First-principles data

[r2SCAN] Ba2Ni3Ir5 (space group Pmc21): E_form = -0.14 eV atom⁻¹
[r2SCAN] C7HN (space group Pnma): E_form = 0.06 eV atom⁻¹
[r2SCAN] NbF (space group Pmmn): cell volume per atom = 16.0 Å³ per atom
[rev-vdW-DF2] MnTi2Se6 (space group P-31m): cell volume per atom = 21.3 Å³ per atom
[r2SCAN] ScNbFe3Ge (space group P63mc) (remark: the magnetic order is undecided): magnetic moment per atom = 0.00 Bohr magnetons per atom
[r²SCAN+rVV10] NaCdBi(112) slab (space group Pnma): specific surface energy = 0.47 J m⁻²
[r2SCAN] Mg2V3S5 (space group C2/c): E_form = -1.42 eV atom⁻¹
[r2SCAN] ordered K0.5Li0.5O (space group Cmme): magnetic moment per atom = 0.00 Bohr magnetons per atom
[r2SCAN] BaVSe4 (space group P-1): density = 4.40 g/cm3, cohesive energy E_c = 4.02 eV atom⁻¹
[r²SCAN+U] NiV2Cl6 (space group R-3) (remark: the magnetic order is undecided): magnetic moment per atom = 0.11 Bohr magnetons per atom
[r2SCAN] Y3HfPt4PbBi3 (space group P-4m2): modulus of rigidity = 48 GPa, Young's modulus of elasticity = 126 GPa
[r²SCAN+rVV10] Y2ScNi2Bi5 (space group R-3m): E_form = -0.53 eV atom⁻¹
[r2SCAN] Cu3O4 (space group Pm-3n): E_form = -0.51 eV atom⁻¹
[r²SCAN+rVV10] Ti3PtP2 (space group Pmma): cell volume per atom = 15.6 Å³ per atom
[r²SCAN+rVV10] Cd2BeTe3 (space group P31): cell volume per atom = 29.9 Å³ per atom
[r2SCAN] ordered TiGe0.25Si1.75 (space group I212121): magnetic moment per atom = 0.00 Bohr magnetons per atom
[r²SCAN+U] LiMnF3 (space group R3c), (11-20) surface: ionization potential (IP) = 6.48 eV
[r²SCAN+rVV10] PdGaS3 (space group Pnnm): cell volume per atom = 20.5 Å³ per atom
[r²SCAN+rVV10] AgI (space group F-43m): relative total energy ΔE of the NaCl-type polymorph = -10 meV atom⁻¹
[r2SCAN] Cr2P (space group Pnma): cell volume per atom = 12.8 Å³ per atom [observed: Cr2P (Imm2): volume 12.10 Å³/atom (diffraction)]
[r2SCAN] Sr4SnW2O12 (space group R-3): density = 6.90 g/cm3, cohesive energy E_c = 5.98 eV atom⁻¹
[r2SCAN] Nb12Mn3Ru (space group Pm-3m): modulus of rigidity = 67 GPa, Young's modulus of elasticity = 175 GPa
[r2SCAN] YAg3 (space group P4/mmm), no spin: calculated band gap = 0.00 eV
[r2SCAN] TaPt (space group Pmma): bulk modulus B_0 = 263 GPa